Q: What does HISS+SOC give for LaAs<sub>2</sub> (001) (#14) (10.2 Å film)?
A: The calculated energy gap is 0.9 eV.

Q: What does HSE06 give for the (100) surface of Zr5NbC5 (C2/m) (9.8 Å film)?
A: The calculated energy gap is 0.0 eV.

Q: What does vdW-DF2 give for ordered Mg<sub>0.25</sub>Hg<sub>0.25</sub>Zn<sub>0.5</sub>Te<sub>0.25</sub>Se<sub>0.75</sub> (#1)?
A: The calculated energy gap is 0.6 eV.

Task: estimate the HSE06 result for Zr<sub>2</sub>AuAl<sub>2</sub> (100) (#127) (19.7 Å film).
Answer: calculated energy gap 0.0 eV

Q: What does PBEsol give for V2WNi (P4/mmm)?
A: The calculated energy gap is 0.0 eV.

Task: estimate the HSE06 result for Sr<sub>2</sub>ZnGeN (010) (#11) (3.8 Å film).
Answer: calculated energy gap 0.9 eV

Task: estimate the evGW0@r2SCAN result for Cs<sub>2</sub>CaH<sub>4</sub> (#139).
Answer: calculated energy gap 5.9 eV

Task: estimate the PBEsol result for RhPt<sub>4</sub> (10-11) (#166) (4.8 Å film).
Answer: calculated energy gap 0.0 eV

Task: estimate the HSE06 result for In<sub>2</sub>SbSe (#12).
Answer: calculated energy gap 0.0 eV

Task: estimate the HSE06 result for ScNiSn (#62).
Answer: calculated energy gap 0.0 eV

Task: estimate the LDA result for AuCuSi (F-43m).
Answer: calculated energy gap 0.0 eV

Q: What does HSEsol give for Y<sub>2</sub>AgSe (110) (#63) (7.8 Å film)?
A: The calculated energy gap is 0.0 eV.

Q: What does vdW-DF-C09 give for a sheet of KPb<sub>2</sub>C<sub>2</sub>O<sub>6</sub>F (#194) (2 layers)?
A: The calculated energy gap is 2.8 eV.
In experiments on bulk KPb2C2O6F (P63/mmc), the band gap is 3.9 eV (UV-vis absorption edge).

Task: estimate the PBEsol result for MnFe<sub>2</sub>PtNi<sub>4</sub> (#38).
Answer: calculated energy gap 0.0 eV

Q: What does HSEsol+SOC give for LaAsP (110) (#14) (10.1 Å film)?
A: The calculated energy gap is 0.0 eV.

Task: estimate the r2SCAN result for RuB (010) (#71) (7.4 Å film).
Answer: calculated energy gap 0.0 eV